DFT results

With rVV10, we obtain for Ti5Si3 (P63/mcm) a formation energy from the elements of -0.69 eV per atom. When it is measured, the formation enthalpy is -579.8 kJ/mol (298 K). With BEEF-vdW, we obtain for CsGdHgSe3 (Cmcm) a formation energy from the elements of -1.23 eV per atom. With HSE06+D3, we obtain for YNiC2 (Amm2) a formation energy from the elements of -0.45 eV per atom. With SCAN, we obtain for 1T-titanium diselenide (P-3m1) a formation energy from the elements of -1.25 eV per atom. With r²SCAN, corrected for spin-orbit coupling, we obtain for Fe2P-type Pt2Ge a formation energy from the elements of -0.31 eV per atom. Calculations on Ba5In4Te4S7 (Imm2) with r2SCAN yield a formation energy from the elements of -1.57 eV per atom. With r²SCAN+rVV10, we obtain for MnPd (Pm-3m) a formation energy from the elements of -0.54 eV per atom. Calculations on CrB-type yttrium monosilicide with rVV10 yield a formation energy from the elements of -0.77 eV per atom. In the lab, YSi (Cmcm) shows a formation enthalpy of -135 kJ/mol (298 K). With HSE06, we obtain for zinc-blende manganese(II) sulfide a formation energy from the elements of -1.21 eV per atom. In the lab, it shows a formation enthalpy of -47.6 kcal/mol (β, sphalerite, 298 K). Calculations on B33 ZrNi (Cmcm) with LDA yield a formation energy from the elements of -0.49 eV per atom. In experiments on it, the formation enthalpy is -97.1 kJ/mol (powder, calorimetry). Calculations on δ-dinickel silicide with vdW-DF2 (remark: it relaxed far from the starting structure) yield a formation energy from the elements of -0.29 eV per atom. Experimentally, it has a formation enthalpy of -132 kJ/mol (anti-PbCl2 type, low-temperature form, 298 K). With PBE, we obtain for BaV2O6·H2O (P212121) a formation energy from the elements of -2.25 eV per atom. Calculations on LaVO4 (P21/c) with SCAN yield a formation energy from the elements of -3.32 eV per atom. With PET-OMat (a learned potential that was trained on PBE), at its own relaxed structure and not DFT's, we obtain for alpha-lithium nitride a formation energy from the elements of -0.40 eV per atom. Measurements on it find a formation enthalpy of -164.6 kJ/mol (298 K). Calculations on matlockite-type lead fluorobromide with r²SCAN+D3 yield a formation energy from the elements of -1.87 eV per atom. With vdW-DF2, we obtain for CeNi2Al3 (P6/mmm) a formation energy from the elements of -0.65 eV per atom. Calculations on ZnSc2S4 (Fd-3m) with vdW-DF3-opt2 yield a formation energy from the elements of -1.70 eV per atom. Calculations on heazlewoodite (trinickel disulfide) with optB86b-vdW yield a formation energy from the elements of -0.41 eV per atom. In experiments on it, the formation enthalpy is -47.5 kcal/mol (298 K, H2-H2S equilibrium). Calculations on L21 Ni2TiIn with LDA yield a formation energy from the elements of -0.41 eV per atom. Experiment gives it a formation enthalpy of -114 kJ/mol, or -0.2954 eV/atom (298 K, direct reaction calorimetry). Calculations on cochromite (cobalt chromite) with PBE0 yield a formation energy from the elements of -2.21 eV per atom. Experiment gives CoCr2O4 (Fd-3m) a formation enthalpy of -1430 kJ/mol (298 K, thermochemical tables). Calculations on ulexite (NaCaB5O6(OH)6·5H2O) with vdW-DF3-opt2 yield a formation energy from the elements of -1.72 eV per atom. With LDA, we obtain for K2AgIn3Se6 (C2/c) a formation energy from the elements of -0.72 eV per atom. Calculations on hexagonal tantalum disilicide with optB88-vdW yield a formation energy from the elements of -0.34 eV per atom. Measurements on TaSi2 (P6422) find a formation enthalpy of -119.3 kJ/mol, or -0.4122 eV/atom (hexagonal). Calculations on orthorhombic silicon diselenide with revPBE (remark: it relaxed far from the starting structure) yield a formation energy from the elements of -0.49 eV per atom. Measurements on it find a formation enthalpy of -180 kJ/mol (298 K, thermochemical tables).